According to r2SCAN+U, Ni9O10 in #12 has a crystal density of 6.40 g/cm3, a decomposition energy (negative if stable) of 45 meV atom⁻¹ and a DOS(EF) of 0.14 per eV per atom.
At the DFT-r2SCAN level, CsCeZnS3 in Cmcm shows a magnetic moment of 0.00 Bohr magnetons per atom.
According to DFT-r2SCAN, manganese gallium nitride in #221 has a shear modulus of 68 GPa and a modulus of elasticity in tension of 170 GPa.
At the G₀W₀@r2SCAN (with r2SCAN's spin-orbit coupling added) level, Sr4MgSiTe2Se in P63/mmc shows a theoretical direct QP gap (G₀W₀+SOC) of 2.06 eV and a theoretical offset of the smallest direct gap above the band gap in G0W0 with SOC of 0.64 eV.
According to r2SCAN+U, Sr2FeCrO5 in #26 (element: O) has an O vacancy formation energy E_vac at the surface of 3.43 eV.
At the DFT-r2SCAN level, perovskite gadolinium scandate shows a Wulff-shape surface energy Σγ_hkl A_hkl/ΣA_hkl of 1.37 J/m², a Wulff shape flatness of 1.03, an elongation of the Wulff shape of 1.04 and a formation energy at a particle size of 5 nm of -3.659 eV per atom.
According to HSE06+D3, thallium astatide in #63 has a theoretical Eg (with SOC) of 1.15 eV and a decomposition energy (negative if stable) of -161 meV atom⁻¹.
At the DFT-r2SCAN level, a (121)-oriented La11Se8S8 surface in #81 shows an adsorption energy of intact NH3 (r²SCAN) of -1.19 eV.
According to r2SCAN+U, Na3Dy4BiCu24O32 in #204 has a formation energy of -1.35 eV per atom.
According to an estimate of Ce³⁺'s light (PBEsol ΔSCF and a learned potential's force constants, scaled to measurement), Ba2LuScH2O4 in P3121 has a predicted energy of the 5d–4f luminescence of Ce³⁺ of 1.76 eV.
According to r2SCAN+rVV10, ordered Hg0.2Zn0.8Se0.2S0.8 in #82 has an atomic volume of 21.0 Å³ per atom.
According to an optimally tuned hybrid (PBE-based, with a spin-orbit correction), Na8SrZnW2N8 in C2 has a min. direct gap minus Eg (optimally tuned hybrid DFT) of 0.00 eV.
At the r2SCAN, against HSE06's band edges level, interstitial H in Be2Si2SbAs3 in C2 shows an EC − ED of 0.85 eV, an acceptor transition level relative to the valence band maximum of 0.55 eV, a distance of the deepest charge transition level from the closer band edge of 0.55 eV and a defect formation energy of interstitial hydrogen in the +1 charge state for EF at the top of the valence band of 1.43 eV.
At the DFT-r2SCAN level, Ni2Ga2Ge in P3m1 shows a formation energy of -0.32 eV per atom.
According to DFT-r2SCAN, ZnSi4N4 in #14 has an atomic volume of 13.8 Å³ per atom.
At the DFT-r2SCAN level, a neutral O vacancy (V_O) in Tl8Ru8O27 in #115 shows a net moment change per monovacancy (ΔM_vac) of 0.00 Bohr magnetons.
Experimentally, SiO2 (P3121) has a formation enthalpy of -910.6 kJ/mol (298.15 K, CODATA key value). At the DFT-r2SCAN level, α-quartz silicon dioxide shows a formation energy of -3.02 eV per atom.
According to DFT-r2SCAN, Heusler Ni2TiGa in #225 has a bulk modulus B of 185 GPa.
According to DFT-r2SCAN, Zr4Ta2Pd16Ga7 in #123 has a formation energy of -0.65 eV per atom.
According to the study of doping limits (r2SCAN+rVV10, against HSE06's band edges), CuIn2AsSe2 in #119 has an n-type doping limit below the CBM of -0.46 eV and an E_pin(p-type) − E_VBM of 0.19 eV.
At the DFT-r2SCAN level, the (11-1) surface of Cs3SnTe3 in C2/c shows an E_surf of 0.17 J/m².
According to DFT-r2SCAN, a (310)-oriented Mg9Zn10SnTe20 surface in #82 has an E_surf of 0.31 J/m².
According to r2SCAN+rVV10, In2Ga2O3(AsO4)2 in #150 has a magnetic moment of 0.00 Bohr magnetons per atom.
At the DFT-r2SCAN level, Ga3AsS3 in #160 shows a bulk modulus B of 58 GPa.